Simulation summary

Cu4ZrCd [No. 216] by PET-OMAD-S (machine-learned potential) → longitudinal wave velocity of the polycrystalline aggregate 4.818 km s⁻¹, transverse elastic wave velocity in the polycrystal 2.581 km s⁻¹, θD from elastic constants 355.7 K
InNi4 [No. 74] by PBEsol → longitudinal wave velocity of the polycrystalline aggregate 5.228 km s⁻¹, transverse elastic wave velocity in the polycrystal 2.500 km s⁻¹, θD from elastic constants 364.0 K
SnIr7 [No. 225] by PET-OMAD-S (machine-learned potential) → longitudinal wave velocity of the polycrystalline aggregate 5.105 km s⁻¹, transverse elastic wave velocity in the polycrystal 2.974 km s⁻¹, θD from elastic constants 401.7 K
SnAgZr6 [No. 200] by PET-OMAD-S (machine-learned potential) → longitudinal wave velocity of the polycrystalline aggregate 4.468 km s⁻¹, transverse elastic wave velocity in the polycrystal 2.266 km s⁻¹, θD from elastic constants 274.0 K
CdBa2SeO6 [No. 225] by rev-vdW-DF2 → longitudinal wave velocity of the polycrystalline aggregate 5.552 km s⁻¹, transverse elastic wave velocity in the polycrystal 3.093 km s⁻¹, θD from elastic constants 427.0 K
Ga6P4SbAs [No. 21] by PBEsol → longitudinal wave velocity of the polycrystalline aggregate 5.393 km s⁻¹, transverse elastic wave velocity in the polycrystal 3.135 km s⁻¹, θD from elastic constants 370.8 K
BiY2Se [No. 227] by PET-OMat-S (machine-learned potential) → longitudinal wave velocity of the polycrystalline aggregate 3.912 km s⁻¹, transverse elastic wave velocity in the polycrystal 2.146 km s⁻¹, θD from elastic constants 235.1 K
Ga2Ti6S [No. 225] by PBEsol → longitudinal wave velocity of the polycrystalline aggregate 6.023 km s⁻¹, transverse elastic wave velocity in the polycrystal 3.030 km s⁻¹, θD from elastic constants 399.1 K
Co5Zr [No. 216] by MACE-MPA-0 (machine-learned potential) → longitudinal wave velocity of the polycrystalline aggregate 5.711 km s⁻¹, transverse elastic wave velocity in the polycrystal 2.823 km s⁻¹, θD from elastic constants 403.6 K
NbWCo4 [F-43m] by MACE-MPA-0 (machine-learned potential) → longitudinal wave velocity of the polycrystalline aggregate 5.548 km s⁻¹, transverse elastic wave velocity in the polycrystal 2.733 km s⁻¹, θD from elastic constants 395.1 K
Cr3Sn [Pm-3n] by PET-OMat-S (machine-learned potential) → longitudinal wave velocity of the polycrystalline aggregate 6.158 km s⁻¹, transverse elastic wave velocity in the polycrystal 3.106 km s⁻¹, θD from elastic constants 434.6 K
Al2Ru [No. 225], on the lattice of PtAl2 by MACE-MPA-0 (machine-learned potential) → longitudinal wave velocity of the polycrystalline aggregate 5.516 km s⁻¹, transverse elastic wave velocity in the polycrystal 2.543 km s⁻¹, θD from elastic constants 329.1 K; vs expt.: unstrained Al2Ru (orthorhombic TiSi2 type, Fddd): Debye temperature 520 K (ceramic, from elastic constants, ultrasonic pulse echo)
CdPo [F-43m] by r2SCAN → longitudinal wave velocity of the polycrystalline aggregate 2.695 km s⁻¹, transverse elastic wave velocity in the polycrystal 1.283 km s⁻¹, θD from elastic constants 127.2 K
cubic NiP2 [Pa-3] by PET-OMat-S (machine-learned potential) → longitudinal wave velocity of the polycrystalline aggregate 7.259 km s⁻¹, transverse elastic wave velocity in the polycrystal 4.224 km s⁻¹, θD from elastic constants 585.2 K
PbFeRuZr [No. 216] by SevenNet-0 (machine-learned potential) → longitudinal wave velocity of the polycrystalline aggregate 4.016 km s⁻¹, transverse elastic wave velocity in the polycrystal 1.239 km s⁻¹, θD from elastic constants 163.4 K
CaSiSe3 [No. 221] by MACE-MPA-0 (machine-learned potential) → longitudinal wave velocity of the polycrystalline aggregate 3.821 km s⁻¹, transverse elastic wave velocity in the polycrystal 1.653 km s⁻¹, θD from elastic constants 193.0 K
Ga5Fe2Sr [No. 71] by PBEsol → longitudinal wave velocity of the polycrystalline aggregate 4.226 km s⁻¹, transverse elastic wave velocity in the polycrystal 2.323 km s⁻¹, θD from elastic constants 298.3 K
CoNbTaTi [No. 216] by MACE-MPA-0 (machine-learned potential) → longitudinal wave velocity of the polycrystalline aggregate 5.253 km s⁻¹, transverse elastic wave velocity in the polycrystal 2.422 km s⁻¹, θD from elastic constants 324.9 K
Pt3Ru [No. 221] by PET-OMat-S (machine-learned potential) → longitudinal wave velocity of the polycrystalline aggregate 4.242 km s⁻¹, transverse elastic wave velocity in the polycrystal 2.054 km s⁻¹, θD from elastic constants 277.7 K
BiMnLi [No. 129] by r2SCAN (remark: not the ground state) → longitudinal wave velocity of the polycrystalline aggregate 3.144 km s⁻¹, transverse elastic wave velocity in the polycrystal 1.825 km s⁻¹, θD from elastic constants 205.9 K
InPt5Co4 [No. 123] by LDA → longitudinal wave velocity of the polycrystalline aggregate 4.772 km s⁻¹, transverse elastic wave velocity in the polycrystal 2.397 km s⁻¹, θD from elastic constants 336.9 K
Ti2O3 [No. 206], on the lattice of Mn2O3 by MACE-MPA-0 (machine-learned potential) → longitudinal wave velocity of the polycrystalline aggregate 6.592 km s⁻¹, transverse elastic wave velocity in the polycrystal 3.121 km s⁻¹, θD from elastic constants 467.4 K; vs expt.: unstrained Ti2O3 (α-Al2O3 type (trigonal), R-3c): Debye temperature 689.6 K (single crystal, 300 K, from elastic constants, from Hill average moduli, ultrasonic pulse); unstrained Ti2O3 (α-Al2O3 type, R-3c): longitudinal speed of sound 8.535 km/s (296 K, Hill average of single-crystal constants, ultrasonic pulse), transverse speed of sound 4.529 km/s (300 K, Hill average of single-crystal constants, ultrasonic pulse)
Zn12FeMn3 [No. 229] by MACE-MPA-0 (machine-learned potential) → longitudinal wave velocity of the polycrystalline aggregate 4.559 km s⁻¹, transverse elastic wave velocity in the polycrystal 2.471 km s⁻¹, θD from elastic constants 341.0 K
MoMn4Ti [No. 216] by PET-OMat-S (machine-learned potential) → longitudinal wave velocity of the polycrystalline aggregate 5.965 km s⁻¹, transverse elastic wave velocity in the polycrystal 2.753 km s⁻¹, θD from elastic constants 397.9 K